{"compound": "intermetallic NbWMo", "space_group": "P3m1", "method": "r²SCAN", "unit cell dimension a [Å]": 4.522, "c [Å]": 2.777}
{"compound": "WRuSi", "space_group": "P31m", "system": "Ge substituting for Si (3-fold site), 1 in 9", "method": "r²SCAN", "unit cell dimension a [Å]": 6.186, "c [Å]": 3.807, "average distance from the impurity site to the 3 nearest atoms [Å]": 2.392, "volumetric strain based on volume per atom [%]": 0.595}
{"compound": "beryllium cadmium zinc telluride (Be2CdZnTe4)", "space_group": "Cm", "method": "GGA-PBEsol", "unit cell dimension a [Å]": 13.87, "b [Å]": 4.169, "c [Å]": 7.331, "ρ [g/cm3]": 5.610, "mean nearest-neighbour distance [Å]": 2.499, "conventional unit-cell parameter β [degrees]": 99.44}
{"compound": "Fe3Al2Si3", "space_group": "P-1", "experimental value": "a = 4.618, b = 6.325, c = 7.481 Å (polycrystal, 98% dense, powder XRD, on the paper's own axes)", "method": "GGA-PBEsol", "unit cell dimension a [Å]": 4.563, "b [Å]": 6.267, "c [Å]": 7.389}
{"compound": "rhombohedral LAO", "space_group": "R-3c", "system": "hafnium incorporated on the lanthanum sublattice (HfLa), 1 in every 8 substituted", "method": "GGA-PBEsol", "unit cell dimension a [Å]": 5.334, "c [Å]": 13.06, "average distance from the impurity site to the 12 nearest atoms [Å]": 2.607, "volumetric strain based on volume per atom [%]": -0.625}
{"compound": "CaAgNiP2", "space_group": "I-4m2", "method": "GGA-PBEsol", "unit cell dimension a [Å]": 4.034, "c [Å]": 9.801, "ρ [g/cm3]": 5.593, "mean nearest-neighbour distance [Å]": 2.468, "shortest nearest-neighbor distance [Å]": 2.219}
{"compound": "barium strontium silicide (Ba3SrSi8)", "space_group": "R32", "system": "germanium incorporated on the silicon sublattice (GeSi) (site 2 of 2), 1 in every 16 substituted", "method": "GGA-PBEsol", "unit cell dimension a [Å]": 9.398, "c [Å]": 11.55, "average distance from the impurity site to the 3 nearest atoms [Å]": 2.503, "volumetric strain based on volume per atom [%]": 0.635}
{"compound": "Sn2Ge3SiN8", "space_group": "Cm", "method": "GGA-PBEsol", "unit cell dimension a [Å]": 10.29, "b [Å]": 5.943, "c [Å]": 6.001}
{"compound": "epsilon-Ag3Sn", "space_group": "Pmmn", "system": "zinc incorporated on the silver sublattice (ZnAg) (site 1 of 2), doped with 16.7% zinc", "method": "GGA-PBEsol", "unit cell dimension a [Å]": 4.760, "b [Å]": 5.888, "c [Å]": 5.144, "average distance from the impurity site to the 12 nearest atoms [Å]": 2.939, "volumetric strain based on volume per atom [%]": -0.773}
{"compound": "Cd2ZnSTe2", "space_group": "P3m1", "system": "vanadium incorporated on the zinc sublattice, 1 in every 4 substituted", "method": "GGA-PBEsol", "unit cell dimension a [Å]": 4.338, "c [Å]": 10.60, "average distance from the impurity site to the 4 nearest atoms [Å]": 2.640, "volumetric strain based on volume per atom [%]": 0.616}
{"compound": "aluminum nitride (AlN)", "space_group": "Fm-3m", "experimental value": "a = 4.05 Å (rock-salt); AlN (phase not stated): density 3.26 g/cm³ (298 K, hexagonal)", "method": "GGA-PBE", "unit cell dimension a [Å]": 4.076, "ρ [g/cm3]": 4.020, "mean nearest-neighbour distance [Å]": 2.038, "average nearest-neighbor distance around Al (CN = 6) [Å]": 2.038}
{"compound": "BaBiS2F", "system": "2D sheet", "method": "GGA-PBE", "unit cell dimension a [Å]": 4.158, "mean nearest-neighbour distance [Å]": 2.638, "thickness excluding van der Waals radii [Å]": 11.45, "average nearest-neighbor distance around Ba (CN = 4) [Å]": 2.640}